First-principles data

r2SCAN run on Mo3W2Nb3 (No. 71) finished: lattice parameter a = 3.202 Å, lattice parameter b = 4.515 Å, c-axis lattice parameter = 18.24 Å, ρ_calc = 11.77 g cm⁻³, average nearest-neighbor distance ⟨dNN⟩ = 2.735 Å, shortest Nb–X distance (X in the first shell) = 2.768 Å
r2SCAN+D3(BJ) run on 3R-TaS2 (No. 160), uniaxial strain ε = -1% along [1-100] finished: lattice parameter a = 3.299 Å, c-axis lattice parameter = 18.32 Å, ρ_calc = 7.023 g cm⁻³, average nearest-neighbor distance ⟨dNN⟩ = 2.457 Å, shortest S–X distance (X in the first shell) = 2.457 Å, d_max from S to its first coordination shell = 2.468 Å [experimental value: unstrained TaS2 (3-layer polytype, R3m): a = 3.32, c = 17.94 Å (powder X-ray diffraction); unstrained TaS2 (hexagonal): density = 6.86 g/cm³ (298 K)]
PBEsol run on Ga2ZnPt2 (No. 164) finished: lattice parameter a = 4.217 Å, c-axis lattice parameter = 5.192 Å, ρ_calc = 12.35 g cm⁻³, average nearest-neighbor distance ⟨dNN⟩ = 2.514 Å
r2SCAN run on ordered ScSe0.25S0.75 (No. 65) finished: lattice parameter a = 7.492 Å, lattice parameter b = 10.57 Å, c-axis lattice parameter = 3.728 Å, ρ_calc = 3.992 g cm⁻³, average nearest-neighbor distance ⟨dNN⟩ = 2.584 Å
r2SCAN+rVV10 run on MoNb3Se2Te6 (No. 156), uniaxial strain ε = -0.5% along [1-100] finished: lattice parameter a = 3.579 Å, c-axis lattice parameter = 27.53 Å, ρ_calc = 7.035 g cm⁻³, average nearest-neighbor distance ⟨dNN⟩ = 2.729 Å, shortest Te–X distance (X in the first shell) = 2.725 Å, d_max from Te to its first coordination shell = 2.788 Å
r2SCAN run on Cr2MoC (No. 63), uniaxial strain ε = +0.75% along [100] finished: lattice parameter a = 2.952 Å, lattice parameter b = 8.511 Å, c-axis lattice parameter = 6.689 Å, ρ_calc = 8.378 g cm⁻³, average nearest-neighbor distance ⟨dNN⟩ = 2.135 Å, shortest Mo–X distance (X in the first shell) = 2.292 Å
PBEsol run on Zn2NiCo11Ru2 (No. 139), +2% isotropic strain within the (001) plane finished: lattice parameter a = 5.104 Å, c-axis lattice parameter = 13.67 Å, ρ_calc = 9.699 g cm⁻³, average nearest-neighbor distance ⟨dNN⟩ = 2.477 Å, shortest Zn–X distance (X in the first shell) = 2.490 Å, d_max from Zn to its first coordination shell = 2.552 Å
r2SCAN run on CuCd5 (No. 123) finished: lattice parameter a = 3.099 Å, c-axis lattice parameter = 12.34 Å, ρ_calc = 8.765 g cm⁻³, average nearest-neighbor distance ⟨dNN⟩ = 2.928 Å, closest interatomic contact involving copper = 2.757 Å
PBEsol run on UAsSe (No. 129) finished: lattice parameter a = 3.919 Å, c-axis lattice parameter = 8.164 Å, ρ_calc = 10.38 g cm⁻³, average nearest-neighbor distance ⟨dNN⟩ = 2.830 Å [experimental value: a = 3.962, c = 8.422 Å (ZrSiS type), density = 9.831 g/cm³ (PbFCl type, X-ray diffraction)]
r2SCAN run on Ga3CuAgNi3 (No. 25), at 12 GPa finished: lattice parameter a = 2.664 Å, lattice parameter b = 7.187 Å, c-axis lattice parameter = 5.057 Å, ρ_calc = 9.547 g cm⁻³, average nearest-neighbor distance ⟨dNN⟩ = 2.414 Å, shortest Cu–X distance (X in the first shell) = 2.476 Å
r2SCAN run on SiO2 (No. 180), uniaxial strain ε = +0.8% along [0001] finished: lattice parameter a = 5.045 Å, c-axis lattice parameter = 5.589 Å, ρ_calc = 2.429 g cm⁻³, average nearest-neighbor distance ⟨dNN⟩ = 1.609 Å, shortest O–X distance (X in the first shell) = 1.609 Å, d_max from O to its first coordination shell = 1.609 Å [experimental value: unstrained SiO2 (β-quartz, P6222): density = 2533 kg/m³ (high-temperature phase); unstrained SiO2 (β-quartz, P6422): a = 5, c = 5.46 Å]
r2SCAN run on Cu4Au3Si (No. 123), at 6 GPa finished: lattice parameter a = 2.768 Å, c-axis lattice parameter = 14.18 Å, ρ_calc = 13.34 g cm⁻³, average nearest-neighbor distance ⟨dNN⟩ = 2.601 Å, shortest Cu–X distance (X in the first shell) = 2.478 Å, d_max from Cu to its first coordination shell = 3.041 Å
PBEsol run on ZnAgTe2 (No. 43) finished: lattice parameter a = 8.750 Å, lattice parameter b = 8.763 Å, c-axis lattice parameter = 12.03 Å, ρ_calc = 6.172 g cm⁻³, average nearest-neighbor distance ⟨dNN⟩ = 2.634 Å
r2SCAN+D3(BJ) run on Bi3Se3O2 (I4/mmm) finished: lattice parameter a = 4.016 Å, c-axis lattice parameter = 44.76 Å, ρ_calc = 8.241 g cm⁻³, average nearest-neighbor distance ⟨dNN⟩ = 2.493 Å
HSE06 run on Al3GaSe6 (Cm), -1.5% biaxial strain in the (001) plane finished: lattice parameter a = 12.99 Å, lattice parameter b = 6.978 Å, c-axis lattice parameter = 7.114 Å, ρ_calc = 3.791 g cm⁻³, average nearest-neighbor distance ⟨dNN⟩ = 2.366 Å, shortest Se–X distance (X in the first shell) = 2.332 Å
HSE06 run on TiK2Br4I2 (No. 12), at 6 GPa finished: lattice parameter a = 12.56 Å, lattice parameter b = 6.898 Å, c-axis lattice parameter = 6.970 Å, ρ_calc = 4.648 g cm⁻³, average nearest-neighbor distance ⟨dNN⟩ = 2.681 Å, shortest I–X distance (X in the first shell) = 2.693 Å
PBEsol run on Ti2MnSe4 (No. 12), parallel spin alignment finished: lattice parameter a = 13.44 Å, lattice parameter b = 3.544 Å, c-axis lattice parameter = 6.194 Å, ρ_calc = 5.918 g cm⁻³, average nearest-neighbor distance ⟨dNN⟩ = 2.533 Å
r2SCAN run on RuAgKCl6 (No. 149) finished: lattice parameter a = 6.664 Å, c-axis lattice parameter = 6.597 Å, ρ_calc = 3.015 g cm⁻³, average nearest-neighbor distance ⟨dNN⟩ = 2.466 Å
PBEsol run on Cu3Ag4Co (No. 156) finished: lattice parameter a = 2.721 Å, c-axis lattice parameter = 17.56 Å, ρ_calc = 10.04 g cm⁻³, average nearest-neighbor distance ⟨dNN⟩ = 2.646 Å
HSE06 run on BiCd2AcO6 (No. 146), R3 atomic arrangement with 62% mixed pairs finished: lattice parameter a = 5.826 Å, c-axis lattice parameter = 15.18 Å, ρ_calc = 8.450 g cm⁻³, average nearest-neighbor distance ⟨dNN⟩ = 2.169 Å
PBEsol run on In2ZnCu2S5 (No. 8) finished: lattice parameter a = 20.13 Å, lattice parameter b = 3.884 Å, c-axis lattice parameter = 5.442 Å, ρ_calc = 4.722 g cm⁻³, average nearest-neighbor distance ⟨dNN⟩ = 2.317 Å, angle β between the conventional lattice vectors a and c = 105.7 °
HSE06 run on MgAsP (C222) finished: lattice parameter a = 11.02 Å, lattice parameter b = 11.02 Å, c-axis lattice parameter = 4.484 Å, ρ_calc = 3.175 g cm⁻³, average nearest-neighbor distance ⟨dNN⟩ = 2.381 Å, shortest P–X distance (X in the first shell) = 2.203 Å
HSE06+D3 run on CO2 (No. 60), at 1 GPa finished: lattice parameter a = 4.688 Å, lattice parameter b = 6.194 Å, c-axis lattice parameter = 5.762 Å, ρ_calc = 1.747 g cm⁻³, average nearest-neighbor distance ⟨dNN⟩ = 1.161 Å, shortest O–X distance (X in the first shell) = 1.161 Å [experimental value: CO2 (dry ice, Pa-3) at ambient pressure: density = 1560 kg/m³]
r2SCAN run on Mo7Cu (No. 123) finished: lattice parameter a = 4.425 Å, c-axis lattice parameter = 6.266 Å, ρ_calc = 9.950 g cm⁻³, average nearest-neighbor distance ⟨dNN⟩ = 2.702 Å
PBEsol run on Mn2PbCl6 (No. 162), uniaxial strain ε = -1% along [0001] finished: lattice parameter a = 6.467 Å, c-axis lattice parameter = 6.116 Å, ρ_calc = 3.971 g cm⁻³, average nearest-neighbor distance ⟨dNN⟩ = 2.537 Å, shortest Mn–X distance (X in the first shell) = 2.494 Å, d_max from Mn to its first coordination shell = 2.494 Å
r2SCAN+D3(BJ) run on TiHfS2Se2 (No. 164) finished: lattice parameter a = 3.584 Å, c-axis lattice parameter = 11.84 Å, ρ_calc = 5.650 g cm⁻³, average nearest-neighbor distance ⟨dNN⟩ = 2.545 Å, shortest Hf–X distance (X in the first shell) = 2.629 Å, d_max from Hf to its first coordination shell = 2.629 Å
r2SCAN run on hcp Mg finished: lattice parameter a = 3.171 Å, c-axis lattice parameter = 5.148 Å, ρ_calc = 1.800 g cm⁻³, average nearest-neighbor distance ⟨dNN⟩ = 3.159 Å, shortest Mg–X distance (X in the first shell) = 3.159 Å, d_max from Mg to its first coordination shell = 3.171 Å [experimental value: a = 3.209 Å (hcp, polycrystal, minor phase in as-cast Mg-Ni-Cu(-Y) alloy, XRD Rietveld refinement), density = 1746 kg/m³, or 1.746 g/cm³ (293 K)]
r2SCAN run on BiPd6As (No. 166), uniaxial strain ε = +0.75% along [0001] finished: lattice parameter a = 4.533 Å, c-axis lattice parameter = 22.19 Å, ρ_calc = 11.64 g cm⁻³, average nearest-neighbor distance ⟨dNN⟩ = 2.637 Å, shortest As–X distance (X in the first shell) = 2.488 Å, d_max from As to its first coordination shell = 2.714 Å
HSE06 run on AlScGa4Y2N8 (No. 38) finished: lattice parameter a = 6.821 Å, lattice parameter b = 6.742 Å, c-axis lattice parameter = 9.101 Å, ρ_calc = 5.083 g cm⁻³, average nearest-neighbor distance ⟨dNN⟩ = 1.985 Å, shortest Sc–X distance (X in the first shell) = 2.029 Å
r2SCAN+D3(BJ) run on TaZrSTe3 (No. 156), -1.5% isotropic strain within the (0001) plane finished: lattice parameter a = 3.677 Å, c-axis lattice parameter = 13.37 Å, ρ_calc = 7.289 g cm⁻³, average nearest-neighbor distance ⟨dNN⟩ = 2.731 Å, shortest Te–X distance (X in the first shell) = 2.809 Å, d_max from Te to its first coordination shell = 2.858 Å
r2SCAN run on AlIrNbLi (No. 111) finished: lattice parameter a = 6.236 Å, c-axis lattice parameter = 6.072 Å, ρ_calc = 8.974 g cm⁻³, average nearest-neighbor distance ⟨dNN⟩ = 2.616 Å, shortest Al–X distance (X in the first shell) = 2.600 Å, d_max from Al to its first coordination shell = 3.118 Å
PBEsol run on ZnCu2Mn (No. 123), -0.5% isotropic strain within the (001) plane finished: lattice parameter a = 2.637 Å, c-axis lattice parameter = 6.964 Å, ρ_calc = 8.484 g cm⁻³, average nearest-neighbor distance ⟨dNN⟩ = 2.551 Å, shortest Mn–X distance (X in the first shell) = 2.552 Å, d_max from Mn to its first coordination shell = 2.637 Å